Computed values

the La-Li-In compound LaLi₄In (Cmmm) was studied in PET-OMAD-S (machine-learned potential), where its volume equals 22.1 Å³/atom.
Within MACE-MPA-0 (machine-learned potential), TiVW (P3m1) is found to have a lowest optical phonon at the zone centre (negative if imaginary) of 159.3 cm⁻¹.
Within HSE, rock-salt InN (Fm-3m) (+4.5% shear strain between [110] and [001]) is found to have a lowest optical phonon at the zone centre (negative if imaginary) of 277.8 cm⁻¹.
Ga₅P₃Sb₂ (R3m) (+1.6% strain along the [112̄0] axis, no transverse cell relaxation) was studied in SevenNet-0 (machine-learned potential), where its energy relative to the unstrained cell equals 1.527 meV/atom and its uniaxial stress, positive in tension equals 1.259 GPa.
Within HSE12, the Pd-Au compound Pd₂Au (I4/mmm) is found to have a volume of 15.8 Å³/atom.
Within DD-r2SCANH, Sb₄O₂S₂TeSe (Cm) is found to have a calculated band gap of 1.33 eV.
the Mg-Zr-Zn compound MgZrZn₂ (P4/mmm) was studied in r²SCAN, where its lowest optical phonon at the zone centre (negative if imaginary) equals 129.8 cm⁻¹.
Within PET-OMat-S (machine-learned potential), Cu₂B₂S₃Se (C2) is found to have a lowest optical phonon at the zone centre (negative if imaginary) of 77.16 cm⁻¹.
AlIn₅N₅As (P3m1) was studied in PET-OMAD-S (machine-learned potential), where its volume equals 16.2 Å³/atom.
Within HSE, lanthanum gold antimonide (LaAuSb₂) (P4/nmm) is found to have a volume of 26.1 Å³/atom. Experimentally, it has a volume of 25.66 Å³/atom (diffraction).
rubidium thallium selenide (RbTlSe) (R3m) was studied in LDA, where its volume equals 34.3 Å³/atom.
the Hf-Au compound HfAu₃ (I4/mmm) was studied in GGA-PBEsol, where its calculated band gap equals 0.00 eV.